We ran GAM on D019 Fe3Ga ((0001) plane strained biaxially by +3%) and found that its calculated Eg is 0.0 eV.
When SnCd3Se4 (I4/mmm) is calculated with LDA (VWN), the calculated Eg is 0.0 eV.
When NbVS5 (P4/nmm) is calculated with hybrid DFT (HSE06), the calculated Eg is 0.0 eV.
We ran evGW0@r2SCAN on Ga2PAs (Cm) ((010) plane strained biaxially by +2%) and found that its calculated Eg is 1.8 eV. In experiments on unstrained Ga2PAs (alloy, F-43m), the band gap is 2.0 eV (300 K).
When V2Ta5 (I4/mmm) is calculated with MGGAC, the calculated Eg is 0.0 eV.
When ZrSe3 (Cmcm) (-2% biaxial strain in the (010) plane) is calculated with HSE06+D3(BJ), the calculated Eg is 0.7 eV. When unstrained ZrSe3 (ZrSe3 type, P21/m) is measured, the optical gap is 1.25 eV.
When InAlB2As4 (I-42m) is calculated with hybrid DFT (HSE06), the calculated Eg is 1.0 eV.
When Ag2GeSiTe4 (Aem2) is calculated with hybrid DFT (HSE06), the calculated Eg is 0.8 eV.
We ran DFT (r2SCAN) on Ag2Cu7 (Immm) and found that its calculated Eg is 0.0 eV.
We ran MS-PBEl on EuCo4P3 (P4/mmm) and found that its calculated Eg is 0.0 eV.
We ran TM on HfFe2Al (Fm-3m) and found that its calculated Eg is 0.0 eV.
When Pt2Si (diplatinum silicide) (P63/mmc) is calculated with WC, the calculated Eg is 0.0 eV.
We ran optB88-vdW on V3GaC (Cmcm) (at a pressure of 3 GPa) and found that its calculated Eg is 0.0 eV.
We ran HSE06+D3 on CS2 (carbon disulfide) (P42/mnm) and found that its calculated Eg is 4.1 eV.
We ran LDA+SOC on Zr2AuGa3 (R-3m) and found that its calculated Eg is 0.0 eV.
We ran DFT (r2SCAN) on Ti7Pb (I4/mmm) and found that its calculated Eg is 0.0 eV.
When BaNiPdP4 (I-4m2) is calculated with MS0, the calculated Eg is 0.0 eV.
We ran DFT (LDA) on C18H12Br4 (P-1) ((001) plane strained biaxially by +1.2%) and found that its calculated Eg is 1.6 eV.
We ran PBEsol+DMFT on CsV2S2O (P4/mmm) and found that its calculated Eg is 0.0 eV.
When BaBi2PdO5 (P4/mbm) is calculated with DFT (r2SCAN), the calculated Eg is 1.6 eV.
We ran HSEsol on CsHgN3O6 (R3) and found that its calculated Eg is 2.4 eV.
When Ta2TiMoSi4 (Pmm2) (-1% strain applied along the [010] axis) is calculated with HISS, the calculated Eg is 0.0 eV.
When Co6Mg3Al2Si (Immm) (at a pressure of 4.5 GPa) is calculated with hybrid DFT (HSE06), the calculated Eg is 0.0 eV.
When wurtzite-stannite copper cadmium germanium sulfide (Pmn21) (+0.8% strain applied along the [001] axis) is calculated with sX-LDA, the calculated Eg is 1.8 eV. Measurements on unstrained Cu2CdGeS4 (orthorhombic, Pmn21) find a band gap of 2.05 eV.